{"formula": "GaBP2", "sg": "No. 156", "xc": "GGA-PBEsol", "Debye characteristic temperature from elastic data [K]": 610.2}
{"formula": "Ti2NbCN2", "sg": "No. 139", "xc": "r²SCAN", "DOS within ~0.2 eV of EF [states/eV per atom]": 0.339, "GH [GPa]": 206.6, "Young's modulus E in the Hill approximation [GPa]": 503.5, "C11 [GPa]": 560.6, "C12 [GPa]": 211.7, "C13 [GPa]": 121.2}
{"formula": "Na2HgI4", "sg": "No. 111", "case": "in the Ag2HgI4 lattice", "xc": "r²SCAN", "calculated E_gap [eV]": 2.14}
{"formula": "BeTe", "sg": "F-43m", "case": "+2.25% biaxial strain in the (001) plane, other dimensions held", "xc": "GW (G0W0@PBE)", "calculated E_gap [eV]": 2.70, "observed": "unstrained BeTe (F-43m): band gap = 2.8 eV (indirect)"}
{"formula": "ordered ZnS0.5Te0.5", "sg": "No. 156", "xc": "PBEsol on HSE06 bands + spin-orbit coupling", "spherically averaged electron mobility μn (300 K) [cm²/(V s)]": 441.6, "ab-plane electron mobility μe at T = 300 K [cm²/(V s)]": 421.9, "electron mobility μe in the c direction at 300 K [cm²/(V s)]": 481.0, "average in-plane electron mobility at 300 K (strain plane) [cm²/(V s)]": 421.9, "electron mobility μe normal to the strain plane at 300 K [cm²/(V s)]": 481.0, "direction-averaged hole drift mobility at 300 K [cm²/(V s)]": 153.5}
{"formula": "Al3NP2", "sg": "No. 156", "xc": "PBEsol+D3(BJ)", "wavenumber of the lowest-lying optical phonon at the Brillouin zone centre (negative if imaginary) [1/cm]": 82.78}
{"formula": "gamma-ZrH", "xc": "GGA-PBEsol", "room-temperature resistivity [micro-ohm cm]": 25.9}
{"formula": "SbAlN2", "sg": "No. 166", "xc": "GGA-PBEsol", "Debye characteristic temperature from elastic data [K]": 475.2}
{"formula": "K2HgO2", "sg": "I4/mmm", "xc": "GGA-PBEsol", "crystal density [g/cm3]": 4.885, "average distance from each atom to its closest neighbor [Å]": 2.239, "lattice parameter a [Å]": 3.892, "c [Å]": 13.95, "⟨dNN⟩ (K site, 5-fold coordination) [Å]": 2.749, "observed": "a = 3.928, c = 13.88 Å (diffraction)"}
{"formula": "NaYS2", "sg": "R-3m", "case": "at 1 GPa", "xc": "GGA-PBEsol", "mean atomic volume [A^3/atom]": 21.6, "observed": "NaYS2 (R-3m) at ambient pressure: volume = 22.49 Å³/atom (302 K, diffraction)"}
{"formula": "antifluorite Li2O", "xc": "GGA-PBE", "wavenumber of the lowest-lying optical phonon at the Brillouin zone centre (negative if imaginary) [1/cm]": 431.9}
{"formula": "TiNbCP", "sg": "No. 123", "xc": "revPBE", "DOS within ~0.2 eV of EF [states/eV per atom]": 0.494, "mean Fermi velocity ⟨vF⟩ [10⁵ m/s]": 5.963}
{"formula": "Ru3Ag", "sg": "No. 123", "xc": "MACE-MPA-0 (machine-learned potential)", "enthalpy of formation [eV atom⁻¹]": 0.36}
{"formula": "rutile GeO2", "case": "(100) biaxial strain, ε∥ = +4.5%, ε⊥ = 0", "xc": "optB86b-vdW", "calculated minimum vertical band gap [eV]": 0.384, "observed": "unstrained GeO2 (rutile, P42/mnm): band gap = 4.6 eV (single crystal, spectroscopic ellipsometry)"}
{"formula": "rock-salt SrSe", "sg": "Fm-3m", "xc": "rSCAN", "calculated minimum vertical band gap [eV]": 3.200, "observed": "smallest direct gap = 4.47 eV (NaCl type, single crystal, 2 K, direct gap at X point)"}
{"formula": "W2RhAl5", "sg": "No. 123", "xc": "optB86b-vdW", "enthalpy of formation [eV atom⁻¹]": -0.11}
{"formula": "zinc-blende BP", "sg": "No. 216", "case": "at p = 5 GPa", "xc": "GGA-PBEsol", "Poisson's ratio (Hill)": 0.153, "aggregate compressional wave velocity VP [km s⁻¹]": 11.57, "polycrystalline shear wave velocity [km s⁻¹]": 7.407, "Debye characteristic temperature from elastic data [K]": 1082, "observed": "BP (F-43m) at ambient pressure: Poisson's ratio = 0.19, Debye temperature = 985 K"}
{"formula": "TaVMoP3", "sg": "P3m1", "xc": "PET-OMat-S (machine-learned potential)", "enthalpy of formation [eV atom⁻¹]": -0.78}
{"formula": "AgPd3", "sg": "Pm-3m", "xc": "LDA", "mean atomic volume [A^3/atom]": 14.5}
{"formula": "NbMo", "sg": "No. 221", "xc": "LDA", "remark": "without LO-TO splitting", "highest phonon wavenumber at q = 0 (without LO–TO splitting) [1/cm]": 259}
{"formula": "CuAu-ordered Ga0.5Al0.5N", "sg": "No. 115", "case": "(001) biaxial strain, ε = -0.5%", "xc": "HSE06@PBE", "calculated minimum vertical band gap [eV]": 4.195}
{"formula": "ZrTaAl2", "sg": "No. 123", "xc": "PBEsol+SOC", "remark": "doubtful", "mean Fermi velocity ⟨vF⟩ [10⁵ m/s]": 4.770}
{"formula": "cubic BN", "xc": "rev-vdW-DF2", "GH [GPa]": 383.4, "Young's modulus E in the Hill approximation [GPa]": 858.0, "E − EWZ [meV/atom]": -19.00, "Poisson's ratio (Hill)": 0.119, "estimated Vickers hardness (empirical correlation) [GPa]": 57.90, "observed": "shear modulus = 405 GPa (cubic, polycrystal, 298 K), Young's modulus = 847 GPa (cubic), Poisson's ratio = 0.15 (cubic), Knoop hardness = 4700 kgf/mm² (cubic, HK 50)"}
{"formula": "zinc-blende BeSe", "sg": "No. 216", "case": "(001) biaxial strain, ε = -1.5%", "xc": "GFN1-xTB (tight binding)", "strain energy Es [meV/atom]": 4.146, "mean in-plane stress (negative in compression) [GPa]": -2.663}